chalcopyrite MgSiAs2 in I-42d, at 2 GPa / r2SCAN+D3(BJ)-ATM / lowest optical phonon at the zone centre (negative if imaginary): 80.50 cm⁻¹ / mean electronic relative permittivity: 8.577 / long-wavelength refractive index (mean over directions): 2.929
Hf1 Si4 Ti1 W2 in Pm / DFT-r2SCAN / formation energy: -0.39 eV/atom
Al3 As2 P1 in P3m1, +1% [1$\bar{1}$00] uniaxial strain / DFT-r2SCAN / volume: 22.2 Å³/atom
MgZn4Te5 in R-3m / DFT-r2SCAN / density: 6.366 g/cm³ / mean distance to the nearest neighbour: 2.879 Å / lattice constant a: 4.074 Å / lattice constant c: 50.30 Å / mean distance from the Te site to its 6 nearest neighbours: 2.889 Å
InB4NAs4 in R3m, -1.2% biaxial strain in the (10-10) plane / MACE-MPA-0 (machine-learned potential) / lowest optical phonon at the zone centre (negative if imaginary): 41.36 cm⁻¹
CdPtSn2O6 in Cmmm, -1.5% uniaxial strain along [001] / DFT-r2SCAN / lowest optical phonon at the zone centre (negative if imaginary): 62.42 cm⁻¹
Li1 Pt1 Ti1 Tl1 in F$\bar{4}$3m / MACE-MPA-0 (machine-learned potential) (remark: without LO-TO splitting) / highest zone-center phonon: 376 cm-1
Cu1 In3 La4 in Pmm2, +1% [010] uniaxial strain / LDA+SOC / density of states within about 0.2 eV of the Fermi level: 1.045 states/eV per atom
K2YBiTe4 in P2/m / DFT-r2SCAN / mean distance from the K site to its 6 nearest neighbours: 3.532 Å
B4 N1 P3 in Imm2, biaxially strained by +3% in the (010) plane / evGW@r2SCAN / calculated smallest direct gap: 1.483 eV
Be1 Se2 Zn1 in I$\bar{4}$2d / PET-OMAD-S (machine-learned potential) / volume: 19.4 Å³/atom
Ag2 Cl6 Na1 Sc1 in R$\bar{3}$ / DFT (LDA) / energy of mixing from Na3ScCl6 and Ag3ScCl6 in the R-3 structure: -2.060 meV/atom
Pb4 Se3 Te1 in Pmmm / DFT-PBEsol / lowest optical phonon at the zone centre (negative if imaginary): 16.83 cm⁻¹
Bi2 Se3 in R$\bar{3}$c / PBEsol+D3 / volume: 30.3 Å³/atom [experimental value: Bi2 Se3 (R-3m): volume = 28.38 Å³/atom (diffraction)]
trigonal silver dicyanamide (AgC$_2$N$_3$), +6.75% [0001]/[11$\bar{2}$0] shear strain / DFT-HSE06 / calculated band gap: 4.39 eV
Be3 Se1 Te3 Zn1 in Pm, biaxially strained by +2% in the (100) plane / DFT-PBEsol / calculated band gap: 1.44 eV
Li1 Na1 Sc2 Te4 in I$\bar{4}$, same cell size and shape as NaLiGa$_2$Te$_4$ / DFT-r2SCAN / lowest optical phonon at the zone centre (negative if imaginary): 33.07 cm⁻¹
Al1 N2 Sc1 in P$\bar{4}$m2, at 1.5 gigapascals / DFT (LDA) / calculated band gap: 2.04 eV
Pb7 Se8 Sn1 in P4/mmm / DFT (LDA) / calculated band gap: 0.00 eV
As1 Zr2 in P$\bar{6}$2m / DFT-r2SCAN / density of states within about 0.2 eV of the Fermi level: 0.809 states/eV per atom
La1 Ni1 Sr2 in P4mm / HISS / calculated band gap: 0.00 eV
Ga2 Pt3 Zn1 in P4/mmm / DFT-r2SCAN / resistivity times mean free path, ρλ (along c): 20.63 10⁻¹⁶ Ω m²
H6 K2 Ti1 in P$\bar{6}$2m / DFT-HSE06 / elastic Debye temperature: 522.2 K
Al5 Hf1 in Cmmm, +1% [001] uniaxial strain / PET-OMat-S (machine-learned potential) / energy relative to the unstrained cell: 0.602 meV/atom / uniaxial stress, positive in tension: 1.161 GPa